Simulation summary

t-Te, -3% (0001) biaxial strain by PBE+D3(BJ) (remark: without LO-TO splitting) → maximum zone-center phonon frequency (no LO-TO splitting) 122 cm⁻¹ [experiment: unstrained Te (P3221): highest zone-centre phonon = 142 cm⁻¹ (Raman)]
In₂Al₅P₂As₅ (R3m) by PBE+D3 → mh* (harmonic average over directions) 0.215 m_e
ordered InP₀.₇₅Sb₀.₂₅ (R3m) by PBEsol → V/N 27.5 Å3/atom
YSc2AlN4 (I4/mmm) by PET-OMat-S (machine-learned potential) → Voigt–Reuss–Hill shear modulus 130.6 GPa, Young's modulus (Voigt–Reuss–Hill average) 317.3 GPa, C11 318.6 GPa, C12 86.71 GPa, C13 118.5 GPa, C33 399.2 GPa
Co21Ga2B6 (Fm-3m) by PBE → unit-cell edge length a 10.45 Å
C15 Be₂Ta, at a pressure of 9 GPa by r²SCAN → DOS within ~0.2 eV of EF 0.533 states/eV per atom, Voigt–Reuss–Hill shear modulus 140.8 GPa, Young's modulus (Voigt–Reuss–Hill average) 343.3 GPa, C11 376.7 GPa, C12 117.2 GPa, C44 148.7 GPa
Ca4Al2Mn2O11 (P4/mmm) by r²SCAN (remark: not the ground state) → maximum local spin moment 2.371 μ_B
FeCoPt₂ (Fm3̄m) by PBEsol (remark: not the ground state) → net magnetization 1.40 Bohr magnetons per atom
Rb₂MnTe₂ (Ibam), at a pressure of 4 GPa by PBEsol → V/N 32.9 Å3/atom [experiment: Rb2MnTe2 (Ibam) at ambient pressure: volume = 39.08 Å³/atom (diffraction)]
ordered Zr₀.₅Ti₀.₅S₂ (P2₁2₁2) by PBE → mass density 3.498 g/cm^3, mean distance to the closest neighbouring atom 2.391 Å, unit-cell edge length a 5.641 Å, unit-cell parameter b 6.235 Å, c-axis lattice parameter 7.216 Å, shortest Ti nearest-neighbor distance 2.359 Å
Zr₄Ti₃N₇ (C2/m), +2% (001) biaxial strain by LDA → DOS within ~0.4 eV of EF 0.381 states/eV per atom
Y₃Sc₄InN₈ (Pm) by PBEsol → calculated energy band gap 0.44 eV
Pb₃ZrTi₂O₉ (Pm), +1.6% (010) biaxial strain by SevenNet-l3i5+D3(BJ) (machine-learned potential) → V/N 13.8 Å3/atom
TaNb2Ru3 (P4/mmm), -1.2% biaxial strain in the (100) plane by PBE → c-axis lattice parameter 10.14 Å, mass density 11.71 g/cm^3, mean distance to the closest neighbouring atom 2.717 Å, smallest first-neighbour distance of tantalum 2.689 Å, maximum distance from Ta to its first-shell neighbors 2.689 Å, ε⊥ (normal to the (100) plane) 1.336 %
Ga₆AlP₂As₅ (R3m), +2% axial strain in the [0001] direction by PBEsol → V/N 22.2 Å3/atom
Mg₃Be₃Zn₂S₈ (C2/m), at a pressure of 4 GPa by PBE → V/N 15.3 Å3/atom
SnSeS (P3m1) by vdW-DF2 (remark: doubtful: the gap is so narrow that the bands may be inverted) → mh* (harmonic average over directions) 1.042 m_e
Zr₄AgCu (C2/m), +0.75% axial strain in the [010] direction by r²SCAN → V/N 20.4 Å3/atom
ilmenite-type ZnGeO₃ (R3̄), at a pressure of 3 GPa by PBEsol → V/N 9.8 Å3/atom
LiLu₂Pt (Fm3̄m), in the LiSc₂Pt lattice by PBEsol → calculated energy band gap 0.00 eV
CuHg₃ (Pm3̄m) by PBEsol → V/N 19.2 Å3/atom
alpha-MgSO₄, -1.5% axial strain in the [010] direction by LDA → mh* (harmonic average over directions) 1.929 m_e
rock-salt TiN (Fm-3m), +3% biaxial strain in the (110) plane by MEAM (force field) → frequency of the lowest Γ-point optical mode (negative values denote imaginary frequencies) 456.7 cm⁻¹
hexagonal GeSb4Te7 (P-3m1), +2% biaxial strain in the (0001) plane, other dimensions held by LDA → strain energy 8.156 meV/atom, average in-plane stress (σxx + σyy)/2 (tensile > 0) 2.060 GPa